{"compound": "C54 TiSi2", "space_group": "Fddd", "system": "uniaxial strain ∥ [100]: -1.2%", "method": "r2SCAN", "volume [Å^3/atom]": 14, "observed": "unstrained TiSi2 (Fddd): volume 14.14 Å³/atom (diffraction)"}
{"compound": "Ga4S4TeSe", "space_group": "Imm2", "method": "PET-OMAD-S (machine-learned potential)", "remark": "doubtful: the k-mesh, or the interpolation on it, may be too coarse", "mean linear expansion coefficient α at room temperature [ppm/K]": 12.52, "Grüneisen constant γ at room temperature": 0.673}
{"compound": "NbAu4", "space_group": "C2/m", "method": "vdW-DF-C09", "DOS near EF (about ±0.4 eV) [states/eV per atom]": 0.762}
{"compound": "barium zirconium platinum oxide Ba2ZrPtO6", "space_group": "Fm-3m", "method": "r2SCAN", "remark": "doubtful", "electron effective mass m* [mₑ]": 0.42}
{"compound": "cesium potassium zinc phosphide CsKZn2P2", "space_group": "P-3m1", "method": "PBEsol", "ΘD (elastic) [K]": 295.1}
{"compound": "CaCuAsN", "space_group": "P4/nmm", "method": "PBEsol", "room-temperature resistivity [μΩ-cm]": 16}
{"compound": "cadmium magnesium selenide Cd4MgSe5", "space_group": "I-4m2", "method": "TASK", "hole conductivity effective mass (directional harmonic mean) [mₑ]": 0.454}
{"compound": "HfSH2", "space_group": "R3m", "method": "PBEsol", "E_form [eV per atom]": -1.0}
{"compound": "lead titanium hafnium oxide Pb2TiHfO6", "space_group": "P4mm", "method": "TPSSh", "calculated E_gap [eV]": 2.5}
{"compound": "intermetallic MgScCoNi3", "space_group": "R3m", "method": "r2SCAN", "calculated density [g/cm³]": 6.348, "mean nearest-neighbor separation [angstrom]": 2.518, "cell parameter a [angstrom]": 4.874, "c lattice constant [angstrom]": 11.61, "average distance d_avg from Ni to the 6 nearest atoms [angstrom]": 2.422, "average distance d_avg from Co to the 6 nearest atoms [angstrom]": 2.392}
{"compound": "intermetallic Nb2TaRh", "space_group": "P4/mmm", "method": "PET-OMat-S (machine-learned potential)", "bulk modulus B [GPa]": 195}
{"compound": "intermetallic MnCo", "space_group": "Pm-3m", "system": "(110) biaxial strain, ε∥ = +3.6%, ε⊥ = 0", "method": "r2SCAN", "DOS near EF (about ±0.2 eV) [states/eV per atom]": 0.842, "mean carrier speed at the Fermi energy [10⁵ m/s]": 3.337, "spin polarization ratio near the Fermi energy [%]": 74.59, "largest atomic spin magnetic moment [μ_B]": 3.214, "strain energy [meV/atom]": 40.19, "average in-plane normal stress (+ tensile, − compressive) [GPa]": 14.09}
{"compound": "intermetallic Ta2Pd", "space_group": "I4/mmm", "method": "EAM (force field)", "remark": "doubtful: it relaxed to a cell whose proportions differ from the given one's by over 8%", "volume [Å^3/atom]": 17}
{"compound": "WGeSi", "space_group": "P-62m", "system": "in the unit cell of RuGeSi", "method": "vdW-DF3-opt1", "remark": "doubtful", "DOS near EF (about ±0.2 eV) [states/eV per atom]": 0.553}
{"compound": "Ag2GeSn", "space_group": "P4/mmm", "method": "HSE06", "remark": "doubtful: it includes the strain energy of another functional's geometry", "E_form [eV per atom]": 0.2}
{"compound": "CdAs2PbO6", "space_group": "R3", "method": "LAK", "calculated E_gap [eV]": 1.3}